Computed values

tetragonal Zr<sub>2</sub>Ni (I4/mcm), (101) facet, t<sub>film</sub> = 10.0 Å / DFT-PBE / work function: 2.91 eV
monoclinic Sc<sub>2</sub>In<sub>2</sub>AlN<sub>5</sub> (C2/m), (100) facet, t<sub>film</sub> = 18.3 Å / DFT (r2SCAN) / work function: 5.18 eV
orthorhombic PtPdSi<sub>2</sub> (Pmn2<sub>1</sub>), (100) facet, t<sub>film</sub> = 3.6 Å / DFT-PBE / work function: 4.93 eV
trigonal Te (P3<sub>1</sub>21), (0001) facet, t<sub>film</sub> = 8.0 Å / PW91+SOC / work function: 4.56 eV [experiment: Te (A8, P3121): work function 4.76 eV (photoelectric)]
beta-Sn, (101) facet, t<sub>film</sub> = 11.3 Å / DFT-PBE / work function: 3.97 eV [experiment: Sn (I41/amd): work function 4.38 eV (average of many determinations)]
Ag3Pt (Pm-3m), (111) surface, 6.9 Å film / DFT-PBEsol / work function: 4.90 eV
YIn<sub>3</sub>, slab model of the (111) surface, thickness ≈ 10 Å / r²SCAN+rVV10 / work function: 4.12 eV
MoPt2 (Immm), (001) surface, 4.2 Å film / DFT-PBE / work function: 5.62 eV
LaI2 (I4/mmm), sheet, 2 layers / r²SCAN+rVV10 / work function: 3.91 eV
MoReS4 (Cm), sheet, 2 layers / PBE+D3(BJ) / work function: 4.39 eV
Hf<sub>2</sub>Te<sub>3</sub>S<sub>3</sub>, neutral Te antisite on the S site (site 3 of 3) in a sheet, in-plane strain ε<sub>xx</sub> = ε<sub>yy</sub> = +1%, 32 atoms per cell / DFT-PBEsol / work function: 4.83 eV
LaSe, (001) film, about 9 Å thick, with Lu for the outermost La / WC / work function: 3.21 eV
Pb4SnS2Te3 (R-3m), (11-20) surface, 6.6 Å film / DFT-PBEsol / work function: 4.24 eV
orthorhombic MnNiP (Pnma), (010) facet, t<sub>film</sub> = 3.4 Å / DFT-PBE / work function: 4.44 eV
cubic Rh (Fm-3m), (111) facet, t<sub>film</sub> = 6.6 Å / DFT-PBEsol / work function: 5.20 eV [experiment: work function 5.46 eV (single crystal, (111) face, recommended value from a review of measurements)]
monoclinic Co<sub>2</sub>GeSi (P2<sub>1</sub>), (001) facet, t<sub>film</sub> = 9.0 Å / rSCAN / work function: 4.65 eV
Hg, slab model of the (001) surface, around 8 angstroms thick, outermost mercury swapped out for zinc / DFT (r2SCAN) / work function: 4.14 eV
LaNi<sub>2</sub>Si<sub>2</sub>, slab model of the (100) surface, ~8 Å thick, indexed on the ordered crystal's axes, outermost La replaced by Sr / DFT-PBE / work function: 3.28 eV
orthorhombic TiNiSi<sub>2</sub> (Pmn2<sub>1</sub>), (100) facet, t<sub>film</sub> = 3.8 Å / DFT-PBEsol / work function: 4.56 eV
orthorhombic TiGaSb (Fdd2), (100) facet, t<sub>film</sub> = 5.3 Å / DFT-PBEsol / work function: 4.46 eV
IrCo (C2/m), (001) surface, 8.6 Å film / RPBE / work function: 4.43 eV
Ti4Al2CN (P-3m1), (10-10) surface, 7.8 Å film / DFT-PBEsol / work function: 3.94 eV
Ni<sub>2</sub>Ag<sub>3</sub>, slab model of the (100) surface, thickness ≈ 8 Å / DFT-PBE / work function: 4.50 eV
RhCo, slab model of the (100) surface, ~8 Å slab cut parallel to {0001} of the hexagonal parent structure, with Ni occupying the outermost Co sites / AM05 / work function: 4.98 eV
trigonal Cu<sub>2</sub>Al<sub>3</sub> (P-3m1), (10-10) facet, t<sub>film</sub> = 14.4 Å / DFT-PBE / work function: 4.59 eV
TaN (P-62m), (10-10) surface, 12.0 Å film / DFT-PBEsol / work function: 4.44 eV [experiment: TaN (phase not stated): work function 4.3 eV (film, approximate, gate metal)]
Ni2SbPS6 (P31m), sheet, 2 layers / DFT (LDA) (remark: doubtful) / work function: 5.39 eV
rock-salt GeC (Fm-3m), (001) facet, t<sub>film</sub> = 6.5 Å / DFT-PBEsol / work function: 4.80 eV
hexagonal Co<sub>3</sub>Ge<sub>2</sub> (P-6m2), (11-20) facet, t<sub>film</sub> = 3.9 Å / DFT-PBE / work function: 4.72 eV
Ag2NiSn, (100) film, about 9 Å thick (on the ordered crystal's own axes) / DFT-PBEsol / work function: 4.60 eV
trigonal IrAsI (P3m1), ultrathin sheet, 1-layer / optB88-vdW (remark: doubtful) / work function: 4.50 eV
orthorhombic W<sub>3</sub>Mo<sub>2</sub> (Fmmm), (010) facet, t<sub>film</sub> = 6.7 Å / vdW-DF2 / work function: 4.59 eV